Simulation summary

barium monoaluminate [P6322] by PBEsol+D3(BJ) → ΔHf -3.15 eV/atom; vs expt.: BaAl2O4 (P63): formation enthalpy -2324 kJ/mol (298 K, Kubaschewski's thermochemical tables)
Sc-Ru-Li-Ag compound Sc6Ru2LiAg3 [I4mm] by PET-OMat-S (machine-learned potential) → ΔHf -0.37 eV/atom
CdMgZnTe3 (cadmium magnesium zinc telluride) [Cc] by DFT-r2SCAN → directionally averaged hole effective mass (harmonic mean) 0.298 m0, largest normal-mode wavenumber at the simulation cell's Brillouin-zone center 258.7 1/cm, excess enthalpy over a mechanical mixture of Cc CdZn2Te3 and Cc CdMg2Te3 5.324 meV per atom
Al1 B4 N5 [I-4m2], +1% [110] uniaxial strain by GW (G0W0 from r²SCAN) → calculated Eg 4.77 eV
S1 Sb4 Se2 [R-3m], at p = 1.5 GPa by r²SCAN+D3(BJ) → cell volume per atom 26.6 Å^3/atom
C3 Ge1 Si4 [I-42m], +1.6% [001] uniaxial strain by DFT-PBEsol → ΔE vs. the undeformed cell 2.157 meV per atom, applied uniaxial stress (σ > 0 for tension) 3.565 GPa
Au-In-Sn compound Au10InSn [C2/m] by PET-OMat-S (machine-learned potential) → polycrystalline shear modulus in the Voigt-Reuss-Hill approximation 7.08 GPa, E_VRH 20.79 GPa, ν_VRH 0.469, polycrystalline longitudinal elastic wave velocity vl 2.718 km/s, S-wave velocity of the polycrystalline material 0.660 km/s, ΘD (elastic) 84.47 K
AuInS2 [R-3m] by rMGGAC (remark: doubtful) → electron effective mass m* 0.34 m0
As1 B1 Si2 [I-42d], (001)-plane biaxial strain: +0.75% by PET-MAD-S 1.6+D3(BJ) (machine-learned potential) → wavenumber of the lowest-lying optical phonon at the Brillouin zone centre (negative if imaginary) 155.6 1/cm
Mo2GaC MAX phase [P63/mmc] by LAK → density of states within about 0.2 eV of the Fermi energy 0.515 states/eV per atom
MgPb2Sn3Te6 (magnesium lead tin telluride) [C2/m] by DFT-r2SCAN → cell volume per atom 32.5 Å^3/atom
CsMgAuS2 (cesium magnesium gold sulfide) [Cmme] by DFT-PBEsol → cell volume per atom 26.2 Å^3/atom
Br4 Cl1 Ga2 I1 [Cm] by rVV10 → cell volume per atom 29.0 Å^3/atom
Al1 Si1 Te3 [P-31m] by rVV10 → calculated minimum direct band gap 1.080 eV
Rb3LaBr6 (rubidium lanthanum bromide) [C2/m] by optB88-vdW → ΔHf -2.24 eV/atom
Ba3PbSn2O9 (barium lead tin oxide) [P-3m1] by DFT-PBEsol → cell volume per atom 14.5 Å^3/atom
Al4 As1 P2 Sb1 [I-4] by DFT-r2SCAN → ΔHf -0.57 eV/atom
Zr-Pd-Zn compound Zr3PdZn2 [P4/mmm] by MACE-MPA-0 (machine-learned potential) → K0 104 GPa
CsZnTlCl4 (cesium zinc thallium chloride) [I4mm] by DFT-PBEsol → calculated Eg 3.31 eV
As5 B2 Ga3 [Imm2] by DFT-r2SCAN (remark: without LO-TO splitting) → highest-frequency Γ mode without LO–TO splitting 604 1/cm
Ca-Mg-Pd-Pt compound Ca2Mg4PdPt3 [Amm2] by DFT-r2SCAN → average distance between Pd and its 5 nearest neighbours 2.658 Å
sulfur(IV) oxide [Fdd2] by PET-OMAD-S (machine-learned potential) (remark: without LO-TO splitting) → highest-frequency Γ mode without LO–TO splitting 1269 1/cm; vs expt.: SO2 (Aea2): highest zone-centre phonon 1322 cm⁻¹ (infrared absorption)
Cl1 I2 Li3 [Imm2], (001)-plane biaxial strain: -0.75% by DFT-PBEsol → cell volume per atom 27.3 Å^3/atom
Ti6C (titanium carbide) [P-31m] by PET-OMAD-S (machine-learned potential) (remark: without LO-TO splitting) → highest-frequency Γ mode without LO–TO splitting 615 1/cm